First-principles data

Compound, Space group, System, Functional, Remark, Result, experiment
CdPbSTe, "R3m, No. 160", "(11-20) facet, 4.2 Å film", PET-OMat-S (machine-learned potential), -, surface energy σ 0.07 J/m², -
Y2ScTi3Pt3, Amm2, -, SevenNet-l3i5 (machine-learned potential), -, formation energy per atom -0.87 eV per atom, -
NiCo2Rh, "I4/mmm, No. 139", "(100) facet, 3.6 Å film", GGA-PBEsol, -, spin polarisation in the vicinity of the Fermi level -69.42 %; maximum local spin moment 1.993 μ_B, -
SnGeS3, P21/c, "sheet, 2 layers", sX-LDA, -, calculated Eg 2.01 eV, bulk SnGeS3 (P21/c): band gap = 2.23 eV
gold, "R-3m, No. 166", "(0001) facet, 4.8 Å film", rev-vdW-DF2, doubtful, work function φ 5.88 eV, Au (Fm-3m): work function = 5.31 eV (photoelectric)
RuLaGe3, "I4mm, No. 107", "(100) facet, 6.6 Å film", GGA-PBEsol, -, surface energy σ 1.27 J/m², -
calcium scandium oxide, "Cmcm, No. 63", "point defect In_Ca, 1 in 6", GGA-PBEsol, -, calculated largest energy gap near the Fermi level 2.737 eV; calculated energy gap between occupied and unoccupied states 0.000 eV, -
Sc4RhGa3, P4/mmm, "(110) surface, 7.0 Å film", HSE06 hybrid DFT, -, work function φ 3.96 eV, -
BiAgSrBa, "F-43m, No. 216", "(110) facet, 5.7 Å film", GGA-PBEsol, doubtful, work function φ 2.78 eV, -
Zn3Cd3S4Te2, "Cm, No. 8", "point defect Zn_Cd (q = 0) (site 3 of 3), 36-atom cell, from the pure elements", r2SCAN+D4+SOC, doubtful: it includes the strain energy of another functional's geometry, formation energy E_f -0.05 eV, -
RuNi4Al5, C2/m, "(100) surface, 17.8 Å film", MACE-MPA-0 (machine-learned potential), -, surface energy σ 1.98 J/m², -
CdCu2SiTe4, "Aem2, No. 39", -, DFT-LDA, -, average DOS within approximately ±0.4 eV of the Fermi level 0.267 states/eV per atom, -
Ga7PSb6, "P1, No. 1", "point defect V_Ga (q = 0) (site 6 of 7), 28-atom cell", HSE06 hybrid DFT, -, calculated largest energy gap near the Fermi level 0.290 eV; calculated energy gap between occupied and unoccupied states 0.000 eV, -
OsCs2O2Cl4, "I4/mmm, No. 139", "(100) facet, 7.2 Å film", r2SCAN+rVV10, -, surface energy σ 0.18 J/m², -
PdLaGe2, -, "(001)-oriented film, about 9 Å thick, with Y for the outermost La", GGA-PBEsol, -, average DOS within approximately ±0.2 eV of the Fermi level 0.529 states/eV per atom, -
V2O5, C2/m, "sheet, 2 layers", HSE06+D3, -, calculated Eg 3.63 eV, bulk V2O5 (orthorhombic layered (Pmmn)): optical gap = 2.38 eV (optical reflectance)